First-principles data

formula, symmetry, system, theory, remark, result, expt.
BiSbO3, P21/c, Sn on Sb's site, "derived from HSE06, and from the study of a defect (r2SCAN, against HSE06's band edges)", -, distance of the dopant's acceptor level from the nearer band edge 1.47 eV, -
TiNi15Si4, P4/mmm, -, DFT (r2SCAN), -, shear modulus 111 GPa; Young's modulus 287 GPa, -
Li4CaO3, R-3m, -, DFT (r2SCAN), -, calculated least direct gap 5.65 eV, -
SmPd2Pb, Pmma, -, DFT (r2SCAN), -, density 10.71 g/cm³; energy above competing phases 19 meV/atom; states at Fermi level 0.41 per eV per atom, -
W₃Ru₂SiC, Fd3̄m, "(111) face, slab: large", DFT (r2SCAN), -, adsorption energy of N by r2SCAN -1.85 eV; adsorption energy of O by r2SCAN -1.47 eV; adsorption energy of N less that of O by r2SCAN -0.38 eV, -
AlF₃ (aluminium trifluoride), P1̄, -, DFT (r2SCAN), -, formation energy -3.84 eV per atom, AlF3 (R-3c): formation enthalpy -1504 kJ/mol (298 K)
SiC (carborundum), R3̄m, (011̄2) face, DFT (r2SCAN), -, work function 4.89 eV, "SiC (hexagonal, P63mc): work function 4.4 eV (300 K)"
Ba₂BiScO₆, Fm3̄m, -, DFT (r2SCAN), -, shear modulus 89 GPa; Young's modulus 219 GPa, -
Bi3NbO7, C2221, -, DFT (r2SCAN), -, density 8.44 g/cm³; energy above competing phases 17 meV/atom; cohesive energy 4.84 eV/atom, -
PdGaGeIrTe2, Pca21, -, rev-vdW-DF2, -, calculated band gap 0.00 eV, -
LaTcRuSi₂, I4̄m2, -, DFT (r2SCAN), -, shear modulus 67 GPa; Young's modulus 167 GPa, -
Cs₃Li₂CuSeS₂, Pmmn, -, hybrid DFT (HSE06), -, calculated least direct gap 2.56 eV; calculated band gap with spin-orbit coupling 2.52 eV, -
GdRhTiO₅, Pbam, -, r2SCAN+U, the magnetic order is undecided, net magnetic moment 0.00 μB per atom, -
HoPd₂Ge, Pnma, (210) face, DFT (r2SCAN), -, work function 3.91 eV, -
Al₂SbP, I4̄2d, -, hybrid DFT (HSE06), -, calculated least direct gap 1.80 eV, -
AgPb2Nb3O10, P3m1, -, DFT (r2SCAN), -, energy above competing phases 13 meV/atom, -
Hf4AlPb2N2, P-6m2, no spin, r2SCAN+rVV10, -, density 11.66 g/cm³; cohesive energy 6.11 eV/atom; states at Fermi level 0.305 per eV per atom, -
MgIn₄, I4/mmm, -, r2SCAN+rVV10, -, formation energy -0.05 eV per atom, -
ZnAl₂SiN₄, Pmn2₁, start: r²SCAN, G₀W₀@r2SCAN, -, least direct gap by G0W0 from r2SCAN 5.92 eV; excess of the least direct gap over the band gap by G0W0 from r2SCAN 0.15 eV, -
Se₃O₄, P3₁21, -, r2SCAN+rVV10, -, volume 18.5 Å³ per atom, -
YGaF₆, R3̄, -, r2SCAN+rVV10, -, bulk modulus 24 GPa, -
wolframite-type MgWO4, P2/c, -, DFT (r2SCAN), -, density 6.91 g/cm³; energy above competing phases -91 meV/atom; cohesive energy 6.15 eV/atom, density 6.89 g/cm³
Rb₂Mg₇Te₈, P4̄m2, -, r2SCAN+rVV10, -, volume 34.5 Å³ per atom, -
Pb₉Nb₈S₁₆F₁₈, P3̄, -, DFT (r2SCAN), -, volume 19.5 Å³ per atom, -
orthorhombic perovskite samarium scandium oxide, -, -, DFT (r2SCAN), -, volume 12.7 Å³ per atom, volume 12.70 Å³/atom (diffraction)
OsSi₂₃O₄₈, C2/m, -, r2SCAN0, -, volume 7.8 Å³ per atom, -
BeCo₂Al₆O₁₂, P3̄m1, -, r2SCAN+U, -, calculated least direct gap 3.83 eV, -
NiIrAlGe₂, P4mm, -, DFT (r2SCAN), -, volume 14.7 Å³ per atom, -
LiAgIn₂S₄, I4̄2m, -, r2SCAN+rVV10, -, bulk modulus 53 GPa, -
KBa₂CrTa₂O₉, P3̄m1, -, DFT (r2SCAN), -, volume 13.0 Å³ per atom, -
Zr₄P₂Te₃, P3̄m1, -, r2SCAN+rVV10, -, formation energy -1.29 eV per atom, -
RbBaVSe4, Pnma, "(001) surface, slab: large", the study of adsorption in HSE06+D4 (starting from r2SCAN's structures), -, adsorption energy of H by HSE06+D4 0.12 eV, -